Task: estimate the Stillinger-Weber (force field) result for Cd$_{2}$Hg$_{2}$S$_{3}$Te (P3m1, no. 156).
Answer: Voigt–Reuss–Hill shear modulus 25.38 GPa, VRH-averaged elastic modulus E 66.48 GPa, single-crystal elastic constant C11 93.06 GPa, single-crystal elastic constant C12 42.92 GPa, single-crystal elastic constant C13 38.32 GPa and single-crystal elastic constant C33 99.17 GPa

Task: estimate the GGA-PBEsol result for Cu (Fm-3m) (remark: doubtful).
Answer: Voigt–Reuss–Hill shear modulus 61.64 GPa, VRH-averaged elastic modulus E 165.4 GPa, single-crystal elastic constant C11 215.7 GPa, single-crystal elastic constant C12 152.7 GPa, single-crystal elastic constant C44 96.40 GPa and ν$_{VRH}$ 0.341
In the lab, it shows a shear modulus of 48.3 GPa (fcc), a Young's modulus of 129.8 GPa (fcc), a C11 of 170.2 GPa (single crystal), a C12 of 121 GPa (fcc, single crystal), a C44 of 75.3 GPa and a Poisson's ratio of 0.35 (fcc).

Task: estimate the SevenNet-l3i5 (machine-learned potential) result for SnCSi$_{6}$ (P-42m, no. 111).
Answer: Voigt–Reuss–Hill shear modulus 36.09 GPa, VRH-averaged elastic modulus E 95.74 GPa, single-crystal elastic constant C11 130.1 GPa, single-crystal elastic constant C12 74.78 GPa, single-crystal elastic constant C13 74.67 GPa and single-crystal elastic constant C33 119.2 GPa

Q: What does PET-MAD-S 1.6 (machine-learned potential) give for K6NbPSe8 (R3)?
A: The Voigt–Reuss–Hill shear modulus is 4.89 GPa, the VRH-averaged elastic modulus E is 13.38 GPa, the single-crystal elastic constant C11 is 22.62 GPa, the single-crystal elastic constant C12 is 17.68 GPa, the single-crystal elastic constant C13 is 11.18 GPa and the single-crystal elastic constant C33 is 27.82 GPa.

Task: estimate the PET-OMAD-S (machine-learned potential) result for BiVO4 (Cmmm).
Answer: Voigt–Reuss–Hill shear modulus 68.71 GPa and VRH-averaged elastic modulus E 180.0 GPa

Task: estimate the GGA-PBEsol result for HfSi2C3 (Cmc21).
Answer: Voigt–Reuss–Hill shear modulus 89.53 GPa, VRH-averaged elastic modulus E 233.5 GPa, ν$_{VRH}$ 0.304, longitudinal acoustic velocity (polycrystalline average) 7.055 km/s, polycrystalline transverse sound velocity 3.745 km/s and Debye temperature Θ$_{D}$ from the average sound velocity 548.3 K

Q: What does PET-MAD-S 1.6 (machine-learned potential) give for NaBr (P6$_{3}$/mmc, no. 194) (initially wurtzite)?
A: The Voigt–Reuss–Hill shear modulus is 4.56 GPa, the VRH-averaged elastic modulus E is 12.55 GPa, the energy per atom referenced to the CsCl-type structure is -91.83 meV atom⁻¹ and the ν$_{VRH}$ is 0.377.
As measured, NaBr (Fm-3m) has a shear modulus of 11.4 GPa and a Young's modulus of 29 GPa. As measured, NaBr (rock salt, Fm-3m) has a Poisson's ratio of 0.254 (300 K, Hill average of single-crystal elastic constants, ultrasonic pulse).

Q: What does PET-MAD-S 1.6 (machine-learned potential) give for HfZrN2 (Fdd2)?
A: The Voigt–Reuss–Hill shear modulus is 172.3 GPa, the VRH-averaged elastic modulus E is 412.2 GPa, the highest phonon frequency at q = 0 for the cell used in the calculation is 638.0 cm^-1, the total energy with respect to the P-6m2-ordered phase is 2.566 meV atom⁻¹, the ν$_{VRH}$ is 0.196 and the longitudinal acoustic velocity (polycrystalline average) is 6.591 km/s.

Task: estimate the GGA-PBEsol result for Cd$_{3}$ZnSe$_{4}$ (P-43m, no. 215).
Answer: Voigt–Reuss–Hill shear modulus 17.84 GPa, VRH-averaged elastic modulus E 48.31 GPa, single-crystal elastic constant C11 69.31 GPa, single-crystal elastic constant C12 48.24 GPa and single-crystal elastic constant C44 25.38 GPa

Q: What does MEAM (force field) give for MnFe$_{3}$ (Pm-3m, no. 221)?
A: The Voigt–Reuss–Hill shear modulus is 46.35 GPa, the VRH-averaged elastic modulus E is 127.1 GPa, the single-crystal elastic constant C11 is 193.3 GPa, the single-crystal elastic constant C12 is 149.3 GPa, the single-crystal elastic constant C44 is 75.92 GPa and the ν$_{VRH}$ is 0.371.

Task: estimate the PET-MAD-S 1.6 (machine-learned potential) result for In8N7As (Cm).
Answer: Voigt–Reuss–Hill shear modulus 45.92 GPa and VRH-averaged elastic modulus E 122.2 GPa

Q: What does SevenNet-l3i5+D3(BJ) (machine-learned potential) give for ScCu$_{2}$GaO$_{4}$ (P-3m1, no. 164)?
A: The Voigt–Reuss–Hill shear modulus is 46.62 GPa, the VRH-averaged elastic modulus E is 127.1 GPa, the single-crystal elastic constant C11 is 203.0 GPa, the single-crystal elastic constant C12 is 86.95 GPa, the single-crystal elastic constant C13 is 115.4 GPa and the single-crystal elastic constant C33 is 460.7 GPa.

Task: estimate the MACE-MPA-0 (machine-learned potential) result for Pb$_{4}$C$_{3}$Ge (Amm2, no. 38).
Answer: Voigt–Reuss–Hill shear modulus 27.42 GPa and VRH-averaged elastic modulus E 72.38 GPa

Q: What does DFT-LDA give for Hg$_{2}$SeTe (R3m, no. 160) (remark: doubtful)?
A: The Voigt–Reuss–Hill shear modulus is 12.41 GPa, the VRH-averaged elastic modulus E is 34.69 GPa, the single-crystal elastic constant C11 is 77.92 GPa, the single-crystal elastic constant C33 is 84.19 GPa, the single-crystal elastic constant C44 is 10.87 GPa and the polycrystalline transverse sound velocity is 1.235 km/s.

Task: estimate the r²SCAN result for zinc-blende CdSe (F-43m, no. 216).
Answer: Voigt–Reuss–Hill shear modulus 15.35 GPa, VRH-averaged elastic modulus E 41.95 GPa, single-crystal elastic constant C11 63.73 GPa, single-crystal elastic constant C12 46.65 GPa and single-crystal elastic constant C44 22.72 GPa
Measurements on CdSe (F-43m) find a Young's modulus of 53 GPa (film, on GaSb (211)B substrate, nanoindentation). Measurements on CdSe (P63mc) find a shear modulus of 15.3 GPa.

Q: What does SevenNet-l3i5 (machine-learned potential) give for Na$_{8}$GaNbO$_{8}$ (C2/m, no. 12)?
A: The Voigt–Reuss–Hill shear modulus is 13.79 GPa, the VRH-averaged elastic modulus E is 37.25 GPa, the ν$_{VRH}$ is 0.350, the longitudinal acoustic velocity (polycrystalline average) is 4.611 km/s, the polycrystalline transverse sound velocity is 2.215 km/s and the Debye temperature Θ$_{D}$ from the average sound velocity is 296.9 K.